Computed values

[LDA] HfSi [P63/mmc] (remark: doubtful: the k-mesh, or the interpolation on it, may be too coarse): density of states within about 0.2 eV of the Fermi level = 0.351 states/eV per atom, mean Fermi velocity = 4.346 10⁵ m/s
[LDA] lithium niobite (LiNbO₂): volume = 9.2 Å³/atom; vs observed: volume = 9.66 Å³/atom (diffraction)
[PBE] hexagonal dipalladium silicide [No. 189], at 5 GPa: density of states within about 0.2 eV of the Fermi level = 0.228 states/eV per atom
[PBE] rhombohedral SnGe₂Si₂ [No. 160]: energy of formation = 0.10 eV/atom
[PET-OMat-S (machine-learned potential)] rock salt lanthanum monoselenide [No. 225], at 1.5 GPa: volume = 27.8 Å³/atom; vs observed: LaSe (Fm-3m) at ambient pressure: volume = 27.65 Å³/atom (diffraction)
[r2SCAN] trigonal CdMg₂Bi₂ [No. 164]: volume = 28.7 Å³/atom
[PBE] Zn₂NBr, two-dimensional crystal, +1% biaxial strain in its plane: lowest optical phonon at the zone centre (negative if imaginary) = 69.60 cm⁻¹
[LDA+U] rhombohedral SbFeO₃ [No. 161], spins ferromagnetic: calculated band gap = 0.61 eV
[LDA] L21 VFe₂Al, -3% uniaxial strain along [001] (remark: without LO-TO splitting): top optical phonon = 425 cm-1
[TPSS] cubic Ba₂ZrPbO₆ [No. 225]: volume = 15.5 Å³/atom
[LDA] orthorhombic YV₂CoH₆ [No. 38], on the lattice of ScV2CoH6: density of states within about 0.2 eV of the Fermi level = 0.495 states/eV per atom
[SevenNet-l3i5 (machine-learned potential)] orthorhombic ZnNiB [No. 31]: shear modulus (Hill average) = 50.63 GPa, Young's modulus (Hill average) = 139.1 GPa, Poisson's ratio (Hill average) = 0.374, longitudinal speed of sound in a polycrystal = 6.062 km/s, transverse speed of sound in a polycrystal = 2.719 km/s, elastic Debye temperature = 411.8 K